tetragonal intermetallic AgAl7 [P4/mmm]
functional: r2SCAN
intrinsic resistivity at 300 K: 4.9 μΩ cm

MoPt2-type Pt2V
functional: PBEsol
intrinsic resistivity at 300 K: 13.4 μΩ cm

hexagonal HfNb5N6 (hafnium niobium nitride) [P-6m2]
functional: r2SCAN
intrinsic resistivity at 300 K: 31.5 μΩ cm

B2 ruthenium aluminide [Pm-3m], biaxial ε_∥ = -1%, (110) plane
functional: r2SCAN
intrinsic resistivity at 300 K: 6.5 μΩ cm
experimental value: unstrained RuAl (Pm-3m): resistivity 14.3 μΩ cm (polycrystal, 300 K, van der Pauw)

Pt3In2Cu [P-3m1], on the lattice of Pt3Ag2Cu
functional: PBEsol
intrinsic resistivity at 300 K: 9.0 μΩ cm

CdTiTa [P4/nmm]
functional: r2SCAN
intrinsic resistivity at 300 K: 31.4 μΩ cm

orthorhombic intermetallic ScRhCuAu [Pmmm]
functional: r2SCAN
intrinsic resistivity at 300 K: 8.1 μΩ cm

tetragonal intermetallic Pt2IrCu3 [P4/mmm]
functional: PBEsol
intrinsic resistivity at 300 K: 14.8 μΩ cm

orthorhombic MoGe (molybdenum germanide) [Cmcm], lattice fixed to that of MoSi
functional: PBEsol
intrinsic resistivity at 300 K: 20.1 μΩ cm

cubic intermetallic ZrNi4Cu [F-43m]
functional: PBEsol
intrinsic resistivity at 300 K: 14.9 μΩ cm

SrCdIn [C2/m]
functional: r2SCAN
intrinsic resistivity at 300 K: 33.1 μΩ cm

hexagonal Ta2CdC (tantalum cadmium carbide) [P63/mmc]
functional: r2SCAN
intrinsic resistivity at 300 K: 41.5 μΩ cm